Q: What does r²SCAN+U give for BaLa2Cr2TiO9 [P-3m1, No. 164]?
A: The volume is 12 Å³/atom.

Task: estimate the r²SCAN+U result for Mg2FeWO6 [R32, No. 155] (remark: the magnetic order is undecided).
Answer: largest atomic magnetic moment 3.69 Bohr magnetons, spontaneous magnetization 0.43 T and FM stabilisation energy against the most favourable competing order 0.0 meV per magnetic atom

Task: estimate the DFT-r2SCAN result for As8P8Te4 [P-1, No. 2] (spin polarization neglected).
Answer: volume 30 Å³/atom

Task: estimate the DFT-r2SCAN result for Au [Fm-3m, No. 225].
Answer: total magnetic moment per atom 0.0 μB/atom

Q: What does DFT-PBE give for SiAs2O4F2 [P1, No. 1]?
A: The total magnetic moment per atom is 0.0 μB/atom.

Q: What does DFT-PBE give for Li2CrCl4 [C2/m, No. 12]?
A: The calculated Eg^dir is 0.83 eV.

Q: What does DFT-HSE06 give for CsCl-type AgBr?
A: The calculated Eg is 1.3 eV.
Experimentally, AgBr (Fm-3m) has a band gap of 2.5 eV (powder, UV-vis diffuse reflectance).

Q: What does r²SCAN+rVV10 give for MnZrN [P4/mmm, No. 123]?
A: The volume is 13 Å³/atom.

Task: estimate the DFT-r2SCAN result for CsPdO2 [Cmcm].
Answer: largest atomic magnetic moment 0.38 Bohr magnetons, spontaneous magnetization 0.12 T, unsigned degree of spin polarisation at EF 100 % and FM stabilisation energy against the most favourable competing order 0.0 meV per magnetic atom

Q: What does r²SCAN+rVV10 with independent particles and HSE06's gap, at long wavelengths give for Cs2CuAuSe6 [C2, No. 5] (gap: HSE06, wavelength: 589, thickness: 500)?
A: The index of refraction n(λ → ∞) at the independent-particle level is 2.76 and the independent-particle birefringence Δn in the long-wavelength limit is 0.675.

Task: estimate the DFT-r2SCAN result for Pa2UBi [P4/mmm, No. 123].
Answer: volume 25 Å³/atom

Task: estimate the r²SCAN+rVV10 result for PbBeO2 [Pca21].
Answer: calculated Eg 2.9 eV